DFT results

When β-NaFeO2-type MgSiN2 is calculated with HSE06+BSE, the refractive index at 589 nm including excitonic effects is 2.145.
When rhombohedral LaAlO3 [R-3c] (+2% uniaxial strain along [11-20]) is calculated with HSE06+BSE, the refractive index at 589 nm including excitonic effects is 2.161. Experimentally, unstrained LaAlO3 (R-3c) has a refractive index of 2 (at 1240 nm, spectroscopic ellipsometry).
We ran HSE06+BSE on Mg2BaO3 [Immm] ((100)-plane biaxial strain: +1.6%, cell clamped out of plane) and found that its refractive index at 589 nm including excitonic effects is 2.020.
When SiC [P42/mnm] (-1.6% isotropic strain within the (001) plane) is calculated with HSE06+BSE, the refractive index at 589 nm including excitonic effects is 2.653. When unstrained SiC (wurtzite, P63mc) is measured, the refractive index is 2.648 (at 589.5 nm).
We ran HSE06+BSE on ordered Mg1.5Zn0.5SiO4 [R-3m] (cell parameters taken from Mg3ZnGe2O8) and found that its refractive index at 589 nm including excitonic effects is 1.803.
When AgRbH2I4 [I222] is calculated with HSE06+BSE, the refractive index at 589 nm including excitonic effects is 2.258.
We ran HSE06+BSE on wurtzite AlN [P63mc] and found that its refractive index at 589 nm including excitonic effects is 2.095. Measurements on it find a refractive index of 2.2.
We ran HSE06+BSE on ordered ZnAl0.5Ga1.5O4 [R-3m] and found that its refractive index at 589 nm including excitonic effects is 1.974.
We ran HSE06+BSE on SiN2 [Pa-3] (+1.2% isotropic strain within the (001) plane) and found that its refractive index at 589 nm including excitonic effects is 2.361.
We ran HSE06+BSE on ordered Mg0.75Zn0.25O [Cmmm] (under 4 GPa) and found that its refractive index at 589 nm including excitonic effects is 1.899.
When MgSiO3 [R32] (at 4 GPa) is calculated with G0W0+BSE, the refractive index at 589 nm including excitonic effects is 1.738. In the lab, MgSiO3 (clinoenstatite) at ambient pressure shows a refractive index of 1.654 (at 589 nm, single value for biaxial crystal).
We ran HSE06+BSE on ordered ZnGa1.5In0.5O4 [R-3m] and found that its refractive index at 589 nm including excitonic effects is 2.041.
When H4NI [P4/nmm] is calculated with HSE06+BSE, the refractive index at 589 nm including excitonic effects is 2.003. As measured, H4NI (rock-salt (B1), Fm-3m) has a refractive index of 1.7007 (at 589 nm).
When ordered Ga0.5Al0.5BN2 [Amm2] (+0.8% isotropic strain within the (001) plane) is calculated with HSE06+BSE, the refractive index at 589 nm including excitonic effects is 2.295.
When HfZn2O4 [C2/m] ((010)-plane biaxial strain: +1%, cell clamped out of plane) is calculated with HSE06+BSE, the refractive index at 589 nm including excitonic effects is 2.055.
We ran HSE06+BSE on Mg3SSe2 [Immm] (+2% biaxial strain in the (001) plane) and found that its refractive index at 589 nm including excitonic effects is 2.656.
When β-BeO ((110)-plane biaxial strain: +2%, cell clamped out of plane) is calculated with G0W0+BSE, the refractive index at 589 nm including excitonic effects is 1.708. Measurements on unstrained BeO (bromellite (wurtzite type), P63mc) find a refractive index of 1.719 (at 589 nm).
When ordered Sr0.5Ca0.5I2 [P2/m] (+1% isotropic strain within the (100) plane) is calculated with HSE06+BSE, the refractive index at 589 nm including excitonic effects is 2.116.
When TaKO3 [Pm-3m] (uniaxial [110] strain of +0.5%) is calculated with HSE06+BSE, the refractive index at 589 nm including excitonic effects is 2.381. In experiments on unstrained TaKO3 (Pm-3m), the refractive index is 2.152 (single crystal, refractive index at 1539 nm).
We ran HSE06+BSE on GaAl3N4 [Amm2] and found that its refractive index at 589 nm including excitonic effects is 2.324.
When cubic TiSrO3 [Pm-3m] (under +3.38% shear between [110] and [001]) is calculated with HSE06+BSE, the refractive index at 589 nm including excitonic effects is 2.526. When unstrained TiSrO3 (Pm-3m) is measured, the refractive index is 2.49.
We ran G0W0+BSE on ZnHfN2 [P3m1] (at 15 GPa) and found that its refractive index at 589 nm including excitonic effects is 2.863.
When Li7O2I3 [I4/mmm] is calculated with HSE06+BSE, the refractive index at 589 nm including excitonic effects is 2.204.
When Hf2In2O7 [C2/m] is calculated with HSE06+BSE, the refractive index at 589 nm including excitonic effects is 2.063.
When rock salt MgTe is calculated with HSE06+BSE, the refractive index at 589 nm including excitonic effects is 3.462.
We ran G0W0+BSE on GaAl2N3 [Immm] (+1.5% biaxial strain in the (010) plane, other dimensions held) and found that its refractive index at 589 nm including excitonic effects is 2.408. In the lab, GaAl2N3 (alloy, P63mc) shows a refractive index of 2.176 (film, in the basal plane, prism coupling at 632.8 nm).
We ran HSE06+BSE on Mg2SiO4 [P-3m1] and found that its refractive index at 589 nm including excitonic effects is 1.751. When Mg2SiO4 (olivine) is measured, the refractive index is 1.651 (at 589 nm, mean index).
When BeTe [F-43m] is calculated with HSE06+BSE, the refractive index at 589 nm including excitonic effects is 2.989. As measured, it has a refractive index of 2.65 (at 589 nm).
We ran G0W0+BSE on ordered Ba0.5Sr2.5SiO5 [Fmm2] (-3.6% isotropic strain within the (001) plane) and found that its refractive index at 589 nm including excitonic effects is 1.882.
We ran HSE06+BSE on CdCl2 [P42/mnm] and found that its refractive index at 589 nm including excitonic effects is 2.050. When CdCl2 (R-3m) is measured, the refractive index is 1.85 (at 589 nm, middle principal value).
When ordered Al1.5Ga0.5O3 [Pc] is calculated with HSE06+BSE, the refractive index at 589 nm including excitonic effects is 1.919.
We ran HSE06+BSE on ordered Mg0.5Zn0.5O [P4/nmm] (-1% isotropic strain within the (001) plane) and found that its refractive index at 589 nm including excitonic effects is 1.983.